formula & symmetry & system & method & remark & result & experimental value \\
\hline
rocksaline MgMoN$_2$ & - & +3% shear strain between [11-20] and [0001] & DD-RSH-CAM & - & calculated minimum direct band gap 2.486 eV; optical transition energy (median) 5.996 eV & - \\
Cd$_5$Hg$_2$STe$_6$ & Cm & +1.2% biaxial strain in the (001) plane & HSE06 & - & calculated minimum direct band gap 0.984 eV; energy relative to the unstrained structure 1.328 meV atom⁻¹; mean in-plane stress σ$_∥$ (positive = tensile) 0.646 GPa & - \\
C$_6$H$_2$Cl$_2$O$_4$ & P2$_1$/c & +1% biaxial strain in the (001) plane & DD-r2SCANH & - & calculated minimum direct band gap 3.405 eV & - \\
OSe$_3$Te & P1 & at 4 GPa & PBEsol & - & calculated minimum direct band gap 1.020 eV & - \\
HgI$_2$Pb$_2$S$_2$ & C2/m & - & HSE06 & - & calculated minimum direct band gap 2.889 eV & - \\
ordered WS$_{1.5}$Se$_{0.5}$ & R3m & - & DD-r2SCANH+SOC & - & calculated minimum direct band gap 1.878 eV & - \\
Hg$_2$PbSe$_4$Zn & Pm & - & HSE06 & doubtful & calculated minimum direct band gap 0.774 eV & - \\
SnS$_2$ (tin(IV) sulfide) & R$\bar{3}$m & at 2 GPa & HSE06+D3(BJ) & - & calculated minimum direct band gap 2.476 eV & SnS2 (P-3m1) at ambient pressure: smallest direct gap 2.88 eV (optical measurement) \\
AsO$_6$SbU & - & two-dimensional (2D) nanosheet & HSE06 & - & calculated minimum direct band gap 3.799 eV & - \\
Li8SnSiO8 & Amm2 & - & RS-DDH & - & calculated minimum direct band gap 6.742 eV & - \\
CSe$_2$ (carbon diselenide) & Pbcn & - & HSE06+D3 & - & calculated minimum direct band gap 3.143 eV; directional harmonic mean hole mass ⟨1/m$_h$*⟩⁻¹ 0.935 mₑ & - \\
C$_2$N$_2$Zn & I$\bar{4}$2d & - & HSE06+D3 & - & calculated minimum direct band gap 7.292 eV & - \\
Cd$_3$Pb$_3$SSe$_5$ & P3m1 & - & PBEsol & - & calculated minimum direct band gap 0.591 eV & - \\
C6N4 & P21/c & +1.6% biaxial strain in the (010) plane & DD-RSH-CAM & - & calculated minimum direct band gap 4.615 eV & - \\
AsCuLiRb & P2$_1$/m & +3% biaxial strain in the (001) plane, other dimensions held & GW (G0W0@HSE06) & - & calculated minimum direct band gap 1.763 eV & - \\
SiO2 & I41/amd & started as I41/amd & r2SCAN & - & calculated minimum direct band gap 6.534 eV & SiO2 (P42/mnm): optical gap 8.75 eV (single crystal, 290 K, optical absorption threshold) \\